formula & symmetry & case & theory & result & experiment \\
\hline
ScCu2AlO4 & C2/m & - & PBEsol & cell parameter a 11.47 Å; lattice constant b 3.025 Å; cell parameter along the c axis 5.285 Å; ρ 4.821 g/cm³; mean nearest-neighbour distance 1.882 Å; β (conventional cell) 98.68 deg & - \\
Ni2CuAs & P-3c1 & - & PBE & cell parameter a 6.995 Å; cell parameter along the c axis 7.083 Å & - \\
ordered In0.5Ga0.5N & Cm & under uniaxial strain of -1.6% in the [100] direction & PBE & cell parameter a 12.29 Å; lattice constant b 3.402 Å; cell parameter along the c axis 5.905 Å; ρ 6.428 g/cm³; mean nearest-neighbour distance 2.018 Å; minimum distance from In to its nearest neighbors 2.127 Å & - \\
CGeSSn & R3m & at 16 GPa & PBEsol & cell parameter a 3.895 Å; cell parameter along the c axis 14.48 Å; ρ 6.166 g/cm³; mean nearest-neighbour distance 2.129 Å; minimum distance from C to its nearest neighbors 2.002 Å; longest C–X distance (X = first-shell neighbor) 2.002 Å & - \\
ordered Sn0.5Ge0.5 & F-43m & at 3 GPa & PBE & cell parameter a 6.091 Å; ρ 5.624 g/cm³; mean nearest-neighbour distance 2.638 Å; minimum distance from Sn to its nearest neighbors 2.638 Å; longest Sn–X distance (X = first-shell neighbor) 2.638 Å; volume change -5.660 % & - \\
Si4W3Zr & Pmm2 & under uniaxial strain of +0.5% in the [010] direction & PBEsol & cell parameter a 3.088 Å; lattice constant b 7.698 Å; cell parameter along the c axis 5.158 Å; ρ 10.23 g/cm³; mean nearest-neighbour distance 2.551 Å; minimum distance from W to its nearest neighbors 2.491 Å & - \\
Fe3Ni2 & C2/m & -2.4% (100) biaxial strain & PBEsol & cell parameter a 11.73 Å; lattice constant b 3.878 Å; cell parameter along the c axis 2.365 Å; ρ 8.829 g/cm³; mean nearest-neighbour distance 2.365 Å; minimum distance from Ni to its nearest neighbors 2.365 Å & - \\
Al3BN6Y2 & Cm & at 6 GPa & PBE & cell parameter a 12.07 Å; lattice constant b 3.123 Å; cell parameter along the c axis 7.561 Å; ρ 4.125 g/cm³; mean nearest-neighbour distance 1.824 Å; minimum distance from Al to its nearest neighbors 1.831 Å & - \\
NaNbO3 & R3c & -0.75% uniaxial strain along [0001] & PBE & cell parameter a 5.550 Å; cell parameter along the c axis 13.79 Å; ρ 4.438 g/cm³; mean nearest-neighbour distance 2.003 Å; minimum distance from O to its nearest neighbors 1.893 Å; longest O–X distance (X = first-shell neighbor) 1.893 Å & unstrained NaNbO3 (Pbcm): density 4.57 g/cm³ (theoretical (X-ray) density); unstrained NaNbO3 (R3c): a = 5.481, c = 13.685 Å (12 K, neutron powder diffraction) \\
Se4SnTi & Imma & -2.25% (001) biaxial strain & PBEsol & cell parameter a 6.856 Å; lattice constant b 7.508 Å; cell parameter along the c axis 10.93 Å; ρ 5.698 g/cm³; mean nearest-neighbour distance 2.576 Å; minimum distance from Sn to its nearest neighbors 2.678 Å & - \\
BaHf2O6Sr & P4/mmm & +1.5% (110) biaxial strain & PBEsol & cell parameter a 4.136 Å; cell parameter along the c axis 8.373 Å; ρ 7.863 g/cm³; mean nearest-neighbour distance 2.236 Å; minimum distance from Hf to its nearest neighbors 2.063 Å; longest Hf–X distance (X = first-shell neighbor) 2.123 Å & - \\
18R-ZnS & R3m & +0.5% uniaxial strain along [0001] & PBEsol & cell parameter a 3.783 Å; cell parameter along the c axis 56.04 Å; ρ 4.194 g/cm³; mean nearest-neighbour distance 2.321 Å; minimum distance from Zn to its nearest neighbors 2.321 Å; longest Zn–X distance (X = first-shell neighbor) 2.329 Å & unstrained ZnS (SiC-type polytype, c = 46.79 A, R3m): a = 3.822, c = 46.79 Å; unstrained ZnS (wurtzite, P63mc): density 4.1 g/cm³ (synthetic) \\
CHf2N4Ti3 & R3m & - & PBE & cell parameter a 3.117 Å; cell parameter along the c axis 37.85 Å; ρ 8.895 g/cm³; mean nearest-neighbour distance 2.182 Å; minimum distance from N to its nearest neighbors 2.151 Å; longest N–X distance (X = first-shell neighbor) 2.288 Å & - \\
PbSn & I-4m2 & at 4 GPa & PBE & cell parameter a 5.957 Å; cell parameter along the c axis 3.219 Å; ρ 9.477 g/cm³; mean nearest-neighbour distance 3.085 Å; minimum distance from Pb to its nearest neighbors 3.085 Å; longest Pb–X distance (X = first-shell neighbor) 3.219 Å & - \\
C15 CaNi2 & Fd-3m & at 1.5 GPa & PBE & cell parameter a 7.164 Å; ρ 5.689 g/cm³; mean nearest-neighbour distance 2.679 Å; ⟨d⟩ from the Ni site to its 6 NNs 2.533 Å & CaNi2 (cubic Laves phase, Fd-3m) at ambient pressure: a = 7.251 Å (powder, X-ray diffraction) \\
ClLiNNb & P-6m2 & - & PBEsol & cell parameter a 3.033 Å; cell parameter along the c axis 13.17 Å; ρ 4.728 g/cm³; mean nearest-neighbour distance 2.297 Å; minimum distance from Nb to its nearest neighbors 2.166 Å; longest Nb–X distance (X = first-shell neighbor) 2.556 Å & - \\